First-principles data

1. SnMoS4 [Pm]: HSE06+D3(BJ) bulk modulus 50 GPa
2. tetragonal intermetallic ZnNi2In [P4/mmm]: DFT-PBEsol bulk modulus 152 GPa
3. rhombohedral Sr3Ca3PbS8 (strontium calcium lead sulfide) [R-3m]: SevenNet-0 (machine-learned potential) bulk modulus 42 GPa
4. monoclinic Lu4S2TeSeH4 [C2/m]: PET-OMAD-S (machine-learned potential) bulk modulus 83 GPa
5. tetragonal intermetallic Ca8CdPd3 [P422]: DFT-PBEsol bulk modulus 38 GPa
6. monoclinic Cu2Al2Se3Te [C2]: DFT-PBEsol bulk modulus 69 GPa
7. BaHfP2O8 [P-3m1]: DFT-PBEsol bulk modulus 71 GPa
8. AlB2-type scandium diboride: DFT-r2SCAN bulk modulus 196 GPa; vs experiment: bulk modulus 196 GPa (powder, high-pressure X-ray diffraction)
9. rhombohedral CsRb2WO3F3 [R3]: PET-OMat-S (machine-learned potential) bulk modulus 30 GPa
10. Sc4Se3S [Pm-3m]: DFT (LDA) bulk modulus 103 GPa
11. cubic intermetallic SrCaMgGa [F-43m]: HSEsol bulk modulus 30 GPa
12. tetragonal intermetallic Zr2WIn [P4/mmm]: DFT-r2SCAN bulk modulus 129 GPa
13. orthorhombic CaCd3O4 (calcium cadmium oxide) [Pmmm]: MACE-MPA-0 (machine-learned potential) bulk modulus 112 GPa
14. In3BAl2Sb6 [Pmm2]: SevenNet-0 (machine-learned potential) bulk modulus 43 GPa
15. monoclinic ordered Sc0.5In0.5N [C2/m]: MACE-MPA-0 (machine-learned potential) bulk modulus 172 GPa
16. CoIrNi4Cu2 [I4/mmm]: PET-OMat-S (machine-learned potential) bulk modulus 187 GPa
17. trigonal BaLuCu2Ge2 (barium lutetium copper germanide) [P-3m1]: PET-OMat-S (machine-learned potential) bulk modulus 64 GPa
18. tetragonal intermetallic MoCuAl [I4mm]: PET-OMAD-S (machine-learned potential) bulk modulus 168 GPa
19. Cd3Zn2Te5 [Imm2]: PET-OMat-S+D3(BJ) (machine-learned potential) bulk modulus 42 GPa
20. Ba4Se3Te [I4/mmm]: PET-MAD-S 1.6+D3(BJ) (machine-learned potential) bulk modulus 38 GPa
21. tetragonal Fe3GeAl2 [P4/mmm]: PET-OMat-S (machine-learned potential) bulk modulus 167 GPa
22. ZnTl2SiP4 [I-42m]: MACE-MPA-0+D3(BJ) (machine-learned potential) bulk modulus 81 GPa
23. NbVF6 [I4/mmm]: DFT-PBEsol bulk modulus 98 GPa
24. tetragonal BaSrLa4Cd2O10 [I422]: SevenNet-l3i5+D3(BJ) (machine-learned potential) bulk modulus 91 GPa
25. tetragonal Cs2CaH2F2 [I4/mmm]: optB88-vdW bulk modulus 27 GPa
26. Ba2Ca2InGa3Al4 [I4mm]: PET-OMat-S (machine-learned potential) bulk modulus 29 GPa
27. rhombohedral HgCdSTe [R3m]: DFT-PBEsol bulk modulus 48 GPa
28. tetragonal Zn4SnSb (zinc tin antimonide) [P4/mmm]: MACE-MPA-0 (machine-learned potential) bulk modulus 54 GPa
29. Ir4Ni2AlIn5 [I4/mmm]: MACE-MPA-0 (machine-learned potential) bulk modulus 166 GPa
30. orthorhombic intermetallic CaPdAg [Imma]: DFT-PBEsol bulk modulus 88 GPa
31. hexagonal intermetallic Ca3Al4Ga2 [P-62m]: DFT-PBEsol bulk modulus 56 GPa
32. cubic CuNiH3 (copper nickel hydride) [Pm-3m]: DFT-HSE06 bulk modulus 131 GPa